How well do first-principles methods describe L-Mg2NF?

Lattice constant a. Calculations give 4.181 Å with DFT (PBEsol), 4.166 Å with hybrid DFT (HSE06) and 4.161 Å with DFT (r2SCAN). Experiment gives 4.186 Å (tetragonal, powder X-ray diffraction).

Volume. Calculations give 11.3 Å³/atom with PET-OMat-S (machine-learned potential), 10.79 Å³/atom with DFT-LDA, 10.91 Å³/atom with LAK, 10.93 Å³/atom with hybrid DFT (HSE06), 11.32 Å³/atom with DFT (PBE), 11.08 Å³/atom with optB86b-vdW, 10.88 Å³/atom with PET-OMat-S+D3(BJ) (machine-learned potential), 11.12 Å³/atom with vdW-DF-C09, 10.69 Å³/atom with r2SCAN+D3(BJ), 10.94 Å³/atom with DFT (r2SCAN), 10.95 Å³/atom with DFT (PBEsol), 11 Å³/atom with PET-OMAD-S (machine-learned potential), 10.83 Å³/atom with OFR2 and 10.89 Å³/atom with MS0. Measurements give 11.00 Å³/atom (diffraction).

Density. Calculations give 3.06 g/cm³ with optB86b-vdW, 3.15 g/cm³ with r2SCAN+D3, 3.1 g/cm³ with hybrid DFT (HSE06), 3.1 g/cm³ with DFT (r2SCAN), 3.12 g/cm³ with r2SCAN+rVV10, 2.99 g/cm³ with DFT (PBE) and 3.095 g/cm³ with DFT (PBEsol). In the lab it is 3.07 g/cm³ (tetragonal, X-ray density, powder X-ray diffraction).

Lattice constant c. Calculations give 10.04 Å with DFT (r2SCAN), 10.02 Å with DFT (PBEsol) and 10.07 Å with hybrid DFT (HSE06). Experiment gives 10.042 Å (diffraction).